compound & space group & case & functional & result & observed \\
\hline
Zr$_{2}$SbO$_{2}$ & I4/mmm & - & r²SCAN & mass per unit volume 7.07 g/cc; decomposition energy (negative if stable) 74 meV atom⁻¹; atomisation energy per atom 6.42 eV per atom; density of states at the Fermi energy 0.30 per eV per atom & - \\
gamma-copper divanadate & - & - & r2SCAN+U & shear modulus μ 40 GPa; Young's modulus 103 GPa & - \\
HfZrC(101) surface & C2/m & - & r²SCAN & work function Φ 3.62 eV & - \\
Ba2CaCoV2F14 & C2/c & - & r2SCAN+U & theoretical smallest direct band-gap energy E$_{g}$,dir 1.84 eV & - \\
Bi$_{3}$SbO$_{7}$(110) surface & Cmcm & - & r²SCAN & surface formation energy 0.70 J/m2 & - \\
CuPt-ordered GaAlAs$_{2}$ & - & - & r2SCANh & static dielectric constant 11.2 & - \\
La$_{6}$TcCo & P2$_{1}$/m & - & r2SCAN+rVV10 & mass per unit volume 6.89 g/cc; decomposition energy (negative if stable) 27 meV atom⁻¹; atomisation energy per atom 4.63 eV per atom; density of states at the Fermi energy 0.83 per eV per atom & - \\
Zr$_{3}$RhO & Cmcm & - & r²SCAN & bulk modulus K 167 GPa & - \\
RbLaSe$_{4}$(001) surface & P4/nbm & - & r²SCAN & ionization potential 1.68 eV & - \\
PdAl & P213 & (201) surface & r²SCAN & surface formation energy 1.66 J/m2 & - \\
bismuthinite (Bi2S3) & Pnma & - & r2SCAN+rVV10 & shear modulus μ 19 GPa; Young's modulus 49 GPa & Young's modulus 41.5 GPa \\
Sn$_{7}$GeO$_{16}$ & Immm & - & phonons at Γ and the response to a field (r2SCAN) & static dielectric constant used in AMSET 11.9; effective POP energy 71 meV & - \\
Al$_{2}$SnTe & I$\bar{4}$2d & - & Boltzmann equation in r2SCAN & off-diagonal share of the lattice thermal conductivity at 300 K from r2SCAN Boltzmann transport 0.78 %; ratio of maximum to minimum directional lattice thermal conductivity at 300 K from the Boltzmann transport equation with the r2SCAN functional 1.16; lattice contribution to the thermal conductivity along the least conducting axis at 300 K, calculated by solving the BTE with the r²SCAN functional 16.68 W/m·K; mean fractional phonon linewidth at T = 300 K from r²SCAN Boltzmann transport calculations 0.68 %; κ$_{l}$,avg (300 K, phonon BTE, r2SCAN) 18.44 W/m·K & - \\
Y$_{3}$TaN$_{4}$ & Cmmm & - & G₀W₀@r2SCAN & hot-electron lifetime at 2 eV (G0W0) 4.6 fs; G₀W₀ IMFP for 2 eV electrons 2.3 nm; G₀W₀ IMFP for 5 eV electrons 1.0 nm; hot-hole lifetime at 2 eV (G0W0) 6.4 fs; G0W0 hole inelastic mean free path at 2 eV 3.9 nm & - \\
NiTeO$_{4}$ & P2$_{1}$/c & - & r²SCAN & theoretical electronic band gap 0.99 eV & - \\
CuCdVO4 & Cmcm & - & r2SCAN+U+rVV10 & theoretical smallest direct band-gap energy E$_{g}$,dir 1.84 eV & - \\
Mg$_{2}$SeS & P$\bar{4}$m2 & donors: 5, acceptors: 5, bias: 0.3, share: 32 & HSE06's form (at 32% exact exchange) with spin-orbit coupling, on the junction's k-mesh & theoretical E$_{g}$ of the junction material (with SOC) 4.00 eV & - \\
BaInGeF(102) surface & P4/nmm & - & r²SCAN & surface formation energy 0.47 J/m2 & - \\
MgZn$_{3}$Se$_{4}$ & P$\bar{4}$3m & - & DD-r2SCANH with spin-orbit coupling & theoretical electronic band gap 3.08 eV & - \\
Ni2Te3O8 & C2/c & - & r2SCAN+U & phonon mean free path at 50% cumulative lattice thermal conductivity at 300 K (BTE, r2SCAN+U) 36.5 nm; relative weight of four-phonon processes in the scattering of heat-conducting phonons at 300 K (r2SCAN+U Boltzmann transport) 6.4 % & - \\
ErNiSn & Pnma & - & r²SCAN & ratio of the second-largest to the largest principal plasma energy 0.76; total solar absorptance of a smooth, flat surface 50 %; T$_{vis}$ (daylight, 10 nm thick film) 33 %; quasi-static Q$_{LSPR}$ (−ε$_{1}$/ε$_{2}$) at 250 nm 0.058; 250 nm reflectivity 42 %; polarization contrast in reflectance at 250 nm 3 points & - \\
ScNiGe & Pnma & - & r²SCAN & atomic volume 15.4 Å³/atom & - \\
TaMn2Pd9 & I4/mmm & (001) surface & r²SCAN & surface formation energy 1.48 J/m2 & - \\
Sc3FeC4 & Immm & - & r²SCAN & shear modulus μ 128 GPa; Young's modulus 308 GPa & - \\